According to rVV10, a sheet of SnI2 (C2/m) (2 layers) has a VBM depth below vacuum of 5.99 eV. Measurements on SnI2 (C2/m) find an ionisation energy of 5.64 eV (film, UPS). According to r2SCAN, a (100)-oriented surface of orthorhombic ordered Mg₀.₅Cd₀.₅S (Pna2₁) (3.5 Å slab) has a calculated minimum direct band gap of 3.307 eV. At the PBEsol level, tetragonal Ca₃Zn₂Ga (P4/mmm) shows a second-order elastic constant C33 of 64.79 GPa, a second-order elastic constant C44 of 38.95 GPa, a Hill-averaged Poisson ratio of 0.220, a polycrystalline P-wave velocity of 4.466 km/s, an isotropic aggregate VS of 2.675 km/s and a Debye temperature from elastic wave velocities of 307.2 K. At the r2SCAN level, a (100)-oriented surface of triclinic CsSnSe₃ (P1̄) (17.7 Å slab) shows a calculated minimum direct band gap of 1.515 eV. According to optPBE-vdW, monoclinic Hf₂Zr₂TaNb₃Sn₄ (C2) has a mean density of states in a window of roughly ±0.4 eV centred on EF of 0.625 states/eV per atom. According to r2SCAN+rVV10, trigonal Nb₂MoSe₄Te₂ (P3m1) has a mean density of states in a window of roughly ±0.4 eV centred on EF of 0.649 states/eV per atom. According to LDA, a (100)-oriented surface of orthorhombic Pb₃O₄ (Pbam) (17.0 Å slab) has an electron affinity (EA) of 5.23 eV. At the r2SCAN level, a (100)-oriented surface of tetragonal FrCdP (P4/nmm) (6.7 Å slab) shows an electron affinity (EA) of 2.53 eV. According to r2SCAN, a (100)-oriented surface of orthorhombic Ta₂Si (Pnma) (10.1 Å slab) has a mean density of states in a window of roughly ±0.2 eV centred on EF of 0.580 states/eV per atom. At the MACE-MPA-0 (machine-learned potential) level, orthorhombic TaNbW₂Co₁₂ (Fmm2) shows a GH of 97.75 GPa, an E_VRH of 257.5 GPa, a highest Gamma-point phonon wavenumber of the calculated cell of 263.9 1/cm, an excess enthalpy over a mechanical mixture of Pmm2 TaWCo₆ and Pmm2 NbWCo₆ of -0.698 meV/atom, a Hill-averaged Poisson ratio of 0.317 and a polycrystalline P-wave velocity of 5.587 km/s. According to optB86b-vdW, monoclinic MoWPt₄Si₆ (Pm) (remark: doubtful: it includes the strain energy of another functional's geometry) has an excess enthalpy over a mechanical mixture of Pmc21 MoPt₂Si₃ and Pmc21 WPt₂Si₃ of -0.486 meV/atom. At the PBEsol level, a (110)-oriented surface of cubic RhInBi (F4̄3m) (16.0 Å slab) shows a γ_surf of 0.83 J m-2. At the r2SCAN+SOC level, trigonal Hf₉Zr₁₃Ta₂N₂₄ (P3) (far configuration) shows a mean density of states in a window of roughly ±0.4 eV centred on EF of 0.264 states/eV per atom. At the Hartree-Fock level, monoclinic CsTlCu₂Ti₂Se₆ (Pm) shows a strong-absorption edge at α = 10 × 10⁴ cm⁻¹ of 7.175 eV, a reflectance R at λ = 589 nm of 13.59 %, an index of refraction at 589 nm of 2.168, an extinction coefficient k at 589 nm of 0.000, an index of refraction at 193 nm of 2.657 and an extinction coefficient k at 193 nm of 0.000. According to MACE-MPA-0 (machine-learned potential), monoclinic Ti₅FeN₆ (C2/m) (remark: not the ground state) has an E_f of -1.46 eV/atom. According to PBEsol, a (100)-oriented surface of triclinic Li₂TlMnBr₆ (P1̄) (15.6 Å slab) (remark: doubtful: the gap is so narrow that the bands may be crossed or inverted) has a calculated bandgap of 0.13 eV. At the TM level, a nitrogen dopant on a sulfur site (site 2 of 3) in a sheet of HfPt₂S₃Se₃ (1/9 substitution) shows a net spin magnetisation per cell of 1 Bohr magnetons and a maximum atom-resolved spin moment of 0.519 Bohr magnetons. At the LDA level, a neutral iodine-site vacancy in cubic K₂LaO₆I (Fm3̄m) (40-atom supercell, elemental reference states) (remark: doubtful: it includes the strain energy of another functional's geometry) shows a ΔEf of 13.42 eV. At the r2SCAN level, a tellurium dopant on a sulfur site (next to 1 Cd and 3 Mg) in triclinic Mg₃Cd₄S₄Se₃ (P1) (1/8 substitution) shows a substitutional energy of 1.13 eV. According to r2SCAN, orthorhombic Y₃GeTe₂ (Immm) has a lattice parameter a of 4.276 Å, a b-axis lattice constant of 6.057 Å and a lattice parameter c of 13.09 Å. According to r2SCAN, a silicon dopant on an antimony site in cubic PdNiSb (F4̄3m) (1/8 substitution) has a lattice parameter a of 5.857 Å, a mean distance between the dopant and its 4 nearest neighbours of 2.405 Å and a volume change per atom of -2.011 %. According to WC, a (001)-oriented surface of monoclinic MgWO₄ (9.9 Å slab) has a VBM depth below vacuum of 7.17 eV. At the r2SCAN level, a (100)-oriented slab of RbMgAgTe₂ (approx. thickness 9 Å, S instead of the outermost Te) shows a calculated minimum direct band gap of 1.638 eV. According to PBEsol, a (101) film of CdO (about 10 Å thick, with Zn for the outermost Cd) has a mean nearest-neighbor separation of 2.021 Å, a separation of the outermost nuclei along the surface normal of 8.232 Å and a nearest-neighbour distance from a substitution site to the rest of the slab of 1.821 Å.